GGA-PBE gives BaAlSiH (P3m1) (-1% biaxial strain in the (0001) plane) a mean electron mass of 0.30 m_e.

MACE-MPA-0+D3(BJ) (machine-learned potential) gives Na2Si2O5 (P4/mmm) a volume of 9.7 Å³/atom. In the lab, Na2Si2O5 (P21/c) shows a volume of 12.80 Å³/atom (diffraction).

MACE-MPA-0 (machine-learned potential) predicts that the lanthanum titanium aluminum selenide La2TiAlSe6 (P4/mmm) (remark: without LO-TO splitting) has a top optical phonon of 315 cm-1.

HSE06 predicts that ordered Si0.5Ge0.25Sn0.25 (P-4m2) (-2.4% biaxial strain in the (001) plane) has a calculated smallest direct gap of 0.944 eV.

GGA-PBE gives Ti2Co3Ag intermetallic (R-3m) a net moment of 0.39 μB/atom.

r²SCAN gives Ir2PtNi intermetallic (Pmmm) a density of 19.33 g/cm³, a mean distance to the nearest neighbour of 2.623 Å, a lattice constant a of 2.719 Å, a lattice constant b of 3.723 Å, a lattice constant c of 5.415 Å and a mean distance from the Ir site to its 12 nearest neighbours of 2.687 Å.

GGA-PBEsol predicts that Sr2BiTaO6 (Amm2) (at 1.5 GPa) has a volume of 16.0 Å³/atom.

GGA-PBE gives the lead zirconium tin selenide Pb2ZrSnSe6 (Cm) a hole mass (harmonic mean over directions) of 1.069 m_e.